formula  symmetry  case  theory  remark  result  experiment
Ir3O8Ru  R-3, rhombohedral  -  PBE  -  V/N 9.9 Å³ per atom  -
BGaNSb  Pmm2, orthorhombic  -  r2SCAN+rVV10  -  density of states within about 0.2 eV of the Fermi energy 0.157 states/eV per atom; mean Fermi velocity ⟨vF⟩ 9.271 10⁵ m/s  -
S2Se2SnTa  P3m1, trigonal  -  rev-vdW-DF2  -  density ρ 6.420 g cm⁻³; average nearest-neighbor distance 2.580 angstrom; cell parameter a 3.597 angstrom; lattice parameter c 12.04 angstrom; mean distance between the tantalum site and the 6 closest atoms 2.573 angstrom  -
YBAlN3  P21  -  PBE  -  mean distance between the boron site and the 4 closest atoms 1.615 angstrom  -
Au2Ga8Gd3Hg  Immm, orthorhombic  -  PBE+U  -  cell parameter a 4.335 angstrom; unit-cell edge length b 10.19 angstrom; lattice parameter c 12.73 angstrom  -
ordered ZnSe0.5Te0.5  P-4m2, tetragonal  -  PBEsol  -  theoretical energy band gap 0.91 eV  ZnSe0.5Te0.5 (alloy, F-43m): band gap 2.12 eV
Ag3In2CoO6  C2/m  -  r2SCAN  -  formation energy from the elements -1.15 eV atom⁻¹  -
ordered InSe0.5S0.5  P-6m2, hexagonal  -  PET-MAD-S 1.6+D3(BJ) (machine-learned potential)  -  frequency of the lowest Γ-point optical mode (negative values denote imaginary frequencies) 19.98 cm⁻¹  -
layered Li2MnO3  C2/m, monoclinic  +3% isotropic strain within the (001) plane  PBEsol  -  total magnetic moment per atom 0.00 μB per atom  -
fluorite-type CoSi2  Fm-3m  -  GFN1-xTB (tight binding)  -  V/N 13.7 Å³ per atom  volume 12.87 Å³/atom (diffraction)
C2K2Pd  P-3m1, trigonal  -0.75% isotropic strain within the (10-10) plane  PBEsol  without LO-TO splitting  ω_max(Γ) 1850 cm⁻¹  unstrained C2K2Pd (P-3m1): highest zone-centre phonon 1850 cm⁻¹ (powder, Raman)
alpha-BeCl2  Ibam  -  PBE+D3(BJ)  -  V/N 21.9 Å³ per atom  volume 22.58 Å³/atom (diffraction)
F2HfN2Sn  P-4m2, tetragonal  -  revPBE  -  electron effective mass 0.35 mₑ  -
Al3PAsSb  P3m1  -  PET-MAD-S 1.6 (machine-learned potential)  without LO-TO splitting  ω_max(Γ) 415 cm⁻¹  -
hexagonal TeZn  P63mc, hexagonal  -  PBEsol  -  G_VRH 23.77 GPa; polycrystalline Young's modulus (Hill) 61.62 GPa; C11 84.50 GPa; C12 37.57 GPa; C13 27.11 GPa  TeZn (F-43m): shear modulus 23.5 GPa, Young's modulus 61 GPa (literature aggregate value)
body-centered tetragonal Sn  I4/mmm, tetragonal  -1.2% isotropic strain within the (110) plane  LDA  -  V/N 25.5 Å³ per atom  unstrained Sn (I4/mmm): volume 29.51 Å³/atom (diffraction)